Q: What does DFT (LDA) give for Sr3Sc2O5Te (P4/mmm)?
A: The V/N is 16.4 Å3/atom.

Task: estimate the DFT-PBEsol result for tetragonal Al2SrS4 (I422, no. 97).
Answer: V/N 22.8 Å3/atom

Q: What does BLYP give for In5P4Sb (Imm2)?
A: The V/N is 30.0 Å3/atom.

Q: What does DFT-PBEsol give for rhombohedral Zn3Hg2SSe4 (R3m, no. 160) (biaxial ε∥ = +1.2%, (11-20) plane)?
A: The V/N is 24.5 Å3/atom.

Q: What does DFT-HSE06 give for tetragonal CoMo2Ta3 (P4/mmm, no. 123)?
A: The V/N is 15.8 Å3/atom.

Task: estimate the DFT-HSE06 result for rhombohedral Cd3Mg2S4Se (R3m, no. 160) (biaxial ε∥ = -0.75%, (10-10) plane).
Answer: V/N 24.8 Å3/atom

Q: What does rev-vdW-DF2 give for tetragonal Cu5Ag (P4/mmm, no. 123)?
A: The V/N is 12.7 Å3/atom.

Q: What does HSEsol give for trigonal Ti5TaC3 (P31m, no. 157)?
A: The V/N is 12.9 Å3/atom.

Q: What does PET-OMat-S (machine-learned potential) give for rhombohedral AlIrF6 (R-3, no. 148)?
A: The V/N is 12.1 Å3/atom.

Q: What does DFT-PBEsol give for CdO (F-43m)?
A: The V/N is 16.3 Å3/atom.
In the lab, CdO (Fm-3m) shows a volume of 12.95 Å³/atom (diffraction).

Task: estimate the DFT-PBEsol result for cubic ZrBaO3 (Pm-3m, no. 221) (-2% uniaxial strain parallel to [001]).
Answer: V/N 14.5 Å3/atom
Measurements on unstrained ZrBaO3 (Pm-3m) find a volume of 14.73 Å³/atom (diffraction).

Q: What does SevenNet-0+D3(BJ) (machine-learned potential) give for monoclinic Mg3LiKO4 (Cm, no. 8)?
A: The V/N is 12.3 Å3/atom.